DFT results

## ordered CuIn0.5Al0.5O2 (space group R-3m), (11-20) face, 7.7 Å thick
RPBE+D3 results
theoretical electronic band gap: 0.35 eV

## tetragonal SnO, Ga at the Sn position, 1 out of 16
rVV10 results
mean density of states in a window of roughly ±0.4 eV centred on E_F: 0.099 states/eV per atom

## CuAu3 (space group Pm-3m), (111) face, 9.2 Å thick
r2SCAN results
remark: doubtful
work function Φ: 5.05 eV

## TaAlO4 (space group C2/m), (001) face, 6.2 Å thick
PBEsol results
theoretical minimum direct energy gap: 4.300 eV

## orthorhombic NaO4Cl (space group Cmcm)
PBE results
remark: doubtful
E_form: -0.56 eV per atom
measured: formation enthalpy -383 kJ/mol, or -0.661 eV per atom (at 298 K, by solution calorimetry)

## LiH2OCl (space group Cmcm)
SevenNet-0 (machine-learned potential) results
average volume per atom: 11.5 Å³ per atom
measured: volume 11.10 Å³/atom (diffraction)

## MnMgO2 (space group C2/m)
SCAN results
largest on-site spin moment: 4.493 μ_B

## TaLuO4 (space group P2/c), (001) face, 10.5 Å thick
PET-MAD-S 1.6 (machine-learned potential) results
E_surf: 1.62 J m-2

## tetragonal WPbO4, P at the O position, 1 out of 16
PBEsol results
theoretical largest gap near E_F: 1.148 eV
theoretical electronic gap between occupied and empty levels: 0.211 eV
measured: undoped WPbO4 (I41/a): band gap 4.7 eV (thermoluminescence and photocurrent)

## ordered GeSn0.5Si1.5N4 (space group Pm)
SevenNet-l3i5+D3(BJ) (machine-learned potential) results
average volume per atom: 11.9 Å³ per atom

## ordered WSe0.5Te1.5 (space group Pm), Nb at the W position (site 2 of 4), x_Nb = 6.25%
r²SCAN+D3(BJ) results
lattice parameter a: 6.280 Å
lattice constant b: 3.415 Å
c: 14.02 Å
mean dopant-site bond length (CN = 8): 2.818 Å
relative change in mean atomic volume: 0.350 %

## BaCd2CTe (space group P3m1), I substituting for Te, 1 in 6
SevenNet-0+D3(BJ) (machine-learned potential) results
energy of substitution: -0.53 eV

## AlIn2Sb3 (space group P3m1), (11-20) face, 6.8 Å thick
PBEsol results
remark: doubtful: the gap is so narrow that the bands may be crossed or inverted
theoretical minimum direct energy gap: 0.467 eV

## Li2GeO3 (space group Cmc2_1)
WC results
theoretical minimum direct energy gap: 3.772 eV
measured: optical gap 6.0 eV

## SnSiO4 (space group Cmmm), (010) surface, 12.7 Å film
LDA results
electron affinity (EA): 5.87 eV

## ordered Zr0.5Ti0.5N (space group R-3m), vanadium at the Ti position, x_V = 25%
PBE results
remark: doubtful
total spin moment per cell: 1.097 μ_B

## NaLiAl2O4 (space group C2/m)
PBEsol results
lattice parameter a: 10.25 Å
lattice constant b: 2.847 Å
c: 4.942 Å
mass density: 3.447 g/cm^3
⟨d_NN⟩: 1.991 Å
conventional-cell β: 98.92 degrees

## Mo2SSe3 (space group Cm), sheet, 2 layers
HSE06@PBE results
theoretical electronic band gap: 1.52 eV

## ordered Cd0.2Mg0.8Se0.2Te0.8 (space group R-3m), neutral Li in an interstitial position, 30 atoms per supercell
rev-vdW-DF2 results
mean density of states in a window of roughly ±0.4 eV centred on E_F: 0.070 states/eV per atom

## PtSnS4 (space group P2/m), 2D slab, 1L
r²SCAN+rVV10 results
theoretical electronic band gap: 1.43 eV

## ordered Zn0.5Cd0.5Te (space group R3m), neutral Te monovacancy (next to 3 Cd and 1 Zn), 28-site supercell, all Δμ = 0 relative to the elemental phases
PBE results
defect formation energy: 2.00 eV

## 3C-SiC (space group F-43m), (110) face, H-capped slab of thickness 9.3 Å
LDA results
electron affinity (EA): 3.29 eV

## LiNa2F3 (space group P-3m1), (10-10) face, 5.5 Å thick
PBE results
⟨d_NN⟩: 2.022 Å
distance between the top and bottom atomic planes of the slab: 4.334 Å
shortest interatomic contact: 1.814 Å

## InAlSe3 (space group R3c)
PBEsol results
average volume per atom: 22.6 Å³ per atom

## zinc-blende AlN, (110) face, 9.3 Å thick
PET-OMAD-S (machine-learned potential) results
E_surf: 2.35 J m-2

## Co3LiNa2O6 (space group C2/m)
PBE results
wavenumber of the lowest-lying optical phonon at the Brillouin zone centre (negative if imaginary): 122.1 cm^-1

## ZnO (space group P42/mnm), (110) surface, 17.6 Å film
HSE06@PBE results
theoretical minimum direct energy gap: 2.626 eV
measured: bulk ZnO (P63mc): band gap 3.2 eV (bulk)

## sphalerite ZnTe, (110) face, 10.9 Å thick
HSE06@PBE results
theoretical minimum direct energy gap: 2.397 eV
measured: bulk ZnTe (F-43m): band gap 2.26 eV (298 K)

## V4C3N (space group Pm-3m), neutral V vacancy (next to 4 C and 2 N), 32-atom cell
PBEsol results
mean density of states in a window of roughly ±0.4 eV centred on E_F: 0.491 states/eV per atom

## YCl, sheet
HSE06 results
work function Φ: 4.62 eV

## NiPtGeSi (space group Pmc2_1)
MACE-MPA-0 (machine-learned potential) results
Hill-averaged shear modulus G_H: 63.33 GPa
aggregate Young's modulus Y (VRH): 166.6 GPa

## ordered Sb2Se1.5Te1.5 (space group C2/m), Ge at the Sb position (site 2 of 2), x_Ge = 12.5%
rev-vdW-DF2 results
lattice parameter a: 19.86 Å
lattice constant b: 4.142 Å
c: 7.153 Å
mean dopant-site bond length (CN = 6): 2.928 Å
relative change in mean atomic volume: -2.405 %